Computed values

HgIn intermetallic (#187) | r²SCAN | computed E_gap 0.00 eV; vs experimental value: HgIn (R-3m): band gap 0 eV (a metal, no gap)
cubic K2LiAlF6 | DD-r2SCANH | computed E_gap 14.26 eV
AgBSe2 (#122) | GW (G₀W₀@r2SCAN) | computed E_gap 2.83 eV
CsCd5Tl4 intermetallic (#183) | LDA | computed E_gap 0.00 eV
HoAu4 intermetallic (#87) | r²SCAN (remark: 4f levels left out) | computed E_gap 0.00 eV
monoclinic SiAs (C2/m) | HSE06 | computed E_gap 1.53 eV; vs experimental value: band gap 1.45 eV (powder, diffuse reflectance)
potassium calcium arsenide KCa4As3 (#123) | HSE06 | computed E_gap 0.85 eV
Bi4O7 (P21) | HSE06 | computed E_gap 1.79 eV; vs experimental value: Bi4O7 (P-1): band gap 1.89 eV (optical gap quoted from earlier work)
lithium lead gallium fluoride LiPbGaF6 (#163) | r²SCAN | computed E_gap 5.51 eV
AsTe (C2/m) | r²SCAN | computed E_gap 0.56 eV
AsTeI (#160) | HSE06+D3 | computed E_gap 1.34 eV
MoSe2 (molybdenum diselenide) (#194) | HSE06+D3 | computed E_gap 1.12 eV; vs experimental value: band gap 1.1 eV (2H, indirect, bulk)
CeMgNi4 (F-43m) | r²SCAN | computed E_gap 0.00 eV
AgGaSiTe4 (#82) | HSE06 | computed E_gap 2.02 eV
ordered Ba0.5Sr0.5HI (#99) | HSE06 | computed E_gap 3.72 eV
sodium zinc tin sulfide Na2ZnSnS4 (#82) | DD-r2SCANH with spin-orbit coupling | computed E_gap 3.97 eV; vs experimental value: band gap 3.1 eV (tetragonal)
lead yttrium tantalum oxide Pb2YTaO6 (#225) | HSE06 | computed E_gap 3.39 eV
SiPCl (#164) | HSE06 | computed E_gap 3.06 eV
YbGaSn intermetallic (#194) | BEEF-vdW | computed E_gap 0.00 eV
Li3Ba intermetallic (#164) | r²SCAN | computed E_gap 0.00 eV
sinhalite (MgAlBO4) | HSE06 | computed E_gap 8.31 eV
calcium nickel silicide CaNi2Si (#62) | r²SCAN | computed E_gap 0.00 eV
KVO3·H2O (#1) | HSE06 | computed E_gap 4.40 eV
Ca2Mn4As3P (P-3m1) | HSE06 | computed E_gap 0.91 eV